First-principles data

DFT-PBEsol predicts that AuScS<sub>2</sub> (R-3m) has a volume per atom of 22.0 Å3/atom.
N12 gives ordered Si<sub>1.5</sub>Ge<sub>0.5</sub>C (I-4m2) (-1.5% isotropic strain within the (100) plane) an average DOS within approximately ±0.2 eV of the Fermi level of 0.183 states/eV per atom, an E<sub>strained</sub> − E<sub>unstrained</sub> of 5.676 meV per atom and an average in-plane normal stress (+ tensile, − compressive) of -4.000 GPa.
DFT-r2SCAN gives CdAs2 (P43212) (remark: doubtful) an orientationally averaged refractive index in the long-wavelength limit of 3.273.
AM05 gives ordered Si<sub>0.5</sub>Sn<sub>0.5</sub> (Imm2) (under 2 GPa pressure) a volume per atom of 27.7 Å3/atom.
PET-MAD-S 1.6 (machine-learned potential) gives Mg3AgZn2 (P4/mmm) a volume per atom of 17.4 Å3/atom.
DFT-r2SCAN predicts that Rh<sub>2</sub>In<sub>3</sub> (P-3m1) (under 4 GPa pressure) has a lowest optical phonon frequency at Γ (imaginary shown as negative) of 109.7 cm⁻¹.
DFT-PBEsol gives TaRu<sub>3</sub>Al<sub>2</sub> (Cmmm) (remark: without LO-TO splitting) a highest Γ-point phonon frequency of 348 cm⁻¹.
PET-MAD-S 1.6 (machine-learned potential) predicts that Ca2Ga4Se5S3 (P1) has a volume per atom of 24.2 Å3/atom.
rMS-RPBEl predicts that MoN<sub>2</sub>F<sub>4</sub> (P-1) (-1.6% axial strain in the [100] direction) has a calculated E<sub>gap</sub> of 0.41 eV.
DFT-r2SCAN predicts that Cs<sub>2</sub>InGaH<sub>4</sub> (Amm2) has a lowest optical phonon frequency at Γ (imaginary shown as negative) of 50.87 cm⁻¹.
HSEsol gives LuScTa<sub>2</sub>O<sub>8</sub> (C2) a calculated direct gap E<sub>g</sub>,dir of 5.531 eV.
r2SCAN+SOC gives damiaoite (PtIn<sub>2</sub>) a volume per atom of 21.8 Å3/atom. As measured, it has a volume of 21.37 Å³/atom (diffraction).
PET-MAD-S 1.6 (machine-learned potential) predicts that HfTiGe<sub>2</sub>O<sub>8</sub> (Cmm2) has a volume per atom of 10.4 Å3/atom.
sX-LDA predicts that YCu<sub>5</sub>Sb (P4/mmm) (keeping the YPd<sub>5</sub>Sb lattice) has an average DOS within approximately ±0.2 eV of the Fermi level of 0.478 states/eV per atom.
r2SCAN+D3(BJ) gives LuBrI<sub>2</sub> (P2<sub>1</sub>/m) (-1.5% isotropic strain within the (010) plane) a lowest optical phonon frequency at Γ (imaginary shown as negative) of 33.65 cm⁻¹.
DFT-r2SCAN predicts that RbKAu2C4 (P-4m2) has a formation energy from the elements of 0.09 eV/atom.